Formula & Space group & Case & Method & Remark & Result & lab value \\
\hline
O5SiW & Pm & - & GLLB-SC & doubtful & mean electron mass 2.08 electron masses & - \\
NiSiTi & F-43m & - & DFT (PBE) & - & elastic constant C44 102.7 GPa; Poisson's ratio (Hill average) 0.253; longitudinal speed of sound in a polycrystal 7.367 km/s; transverse speed of sound in a polycrystal 4.239 km/s; elastic Debye temperature 575.6 K & - \\
Zn2NI & P3m1 & - & GW (G0W0 from PBE) & - & calculated smallest direct gap 0.752 eV & - \\
tetragonal O3SrTi & I4/mcm & - & DFT-LDA & - & lattice constant a 5.444 Å; lattice constant c 7.755 Å; density 5.304 g/cm³; mean distance to the nearest neighbour 2.068 Å & a = 5.507, c = 7.796 Å (50 K); O3SrTi (perovskite, Pm-3m): density 5.12 g/cm³ (from unit-cell volume) \\
Sb2Zr & Fddd & - & WC & - & density of states within about 0.2 eV of the Fermi level 0.672 states/eV per atom & - \\
FeRuCo2Ni2 & Pm & - & DFT (PBEsol) & - & density of states within about 0.2 eV of the Fermi level 1.359 states/eV per atom; spin polarisation near the Fermi level -24.62 %; largest spin moment on one atom 2.348 μB & - \\
CuHfSeTe & R3m & under 8 GPa & DFT (PBEsol) & - & lattice constant a 3.579 Å; lattice constant c 20.23 Å; density 9.959 g/cm³; mean distance to the nearest neighbour 2.582 Å; mean distance from the Cu site to its 6 nearest neighbours 2.596 Å & - \\
Ge2Pd5Si3 & C2/m & under 4 GPa & DFT-LDA & - & calculated band gap 0.00 eV & - \\
beta-N4Si3 & P6_3/m & +6.75% shear deformation between [0001] and [11-20] & DFT (PBE) & - & calculated smallest direct gap 4.469 eV & unstrained N4Si3 (cubic spinel, Fd-3m): band gap 4.8 eV (powder, soft X-ray absorption and emission spectroscopy) \\
InKS2 & R-3m & - & DFT (PBEsol) & - & hole mass (harmonic mean over directions) 0.667 m_e & - \\
Al3AsSb2 & Imm2 & fixed Ga3AsSb2 cell & PET-OMAD-S (machine-learned potential) & - & lowest optical phonon at the zone centre (negative if imaginary) 61.81 cm⁻¹ & - \\
CoNiSi & F-43m & fixed PtNiSi cell & DFT (PBEsol) & doubtful & net moment 0.66 μB per atom & - \\
δ2-MoN & - & +1% [0001] uniaxial strain, lateral dimensions fixed & MACE-MPA-0 (machine-learned potential) & - & energy relative to the unstrained cell 1.425 meV/atom; uniaxial stress, positive in tension 4.461 GPa & - \\
CsMnAs & P4/nmm & - & DFT (PBE) & - & largest spin moment on one atom 3.437 μB & - \\
CaNa2O4Zr & P1 & - & DFT (PBEsol) & doubtful & hole mass (harmonic mean over directions) 8.751 m_e & - \\
Se3Zr & P2_1/m & - & rev-vdW-DF2 & - & volume 23.8 Å³ per atom & volume 23.89 Å³/atom (diffraction) \\
gamma-Ag3IS & - & - & r²SCAN+D4 & - & mean electron mass 0.20 electron masses & - \\
NiSi4Ti & R-3m & ε_[11-20] = -0.5%, uniaxial & DFT (PBEsol) & - & density of states within about 0.2 eV of the Fermi level 0.341 states/eV per atom; energy relative to the unstrained cell 0.176 meV/atom; uniaxial stress, positive in tension -0.784 GPa & - \\
AgGaLiPt & F-43m & - & TPSS & - & energy of formation -0.40 eV per atom & - \\
AlGaO6Sc2 & R3 & fixed Sc2InAlO6 cell & DFT (r2SCAN) & - & shear modulus (Hill average) 66.26 GPa; Young's modulus (Hill average) 169.1 GPa; elastic constant C11 276.3 GPa; elastic constant C12 115.7 GPa; elastic constant C13 43.87 GPa & - \\
wurtzite AsGa & P6_3mc & - & DFT (PBE) & - & transverse speed of sound in a polycrystal 2.731 km/s; elastic Debye temperature 311.2 K & AsGa (F-43m): transverse speed of sound 3.35 km/s (300 K), Debye temperature 345 K \\
IrMo2 & Fm-3m & fixed Mo2Co cell & DFT (PBE) & - & mean distance to the nearest neighbour 2.483 Å; mean distance from the Ir site to its 8 nearest neighbours 2.483 Å & - \\
CoWP & Pnma & - & DFT-LDA & - & density of states within about 0.4 eV of the Fermi level 0.607 states/eV per atom & - \\
tetragonal CsO2 & I4/mmm & - & DFT-LDA & without LO-TO splitting & top optical phonon 1204 cm⁻¹ & highest zone-centre phonon 1134 cm⁻¹ (powder, 295 K, Raman) \\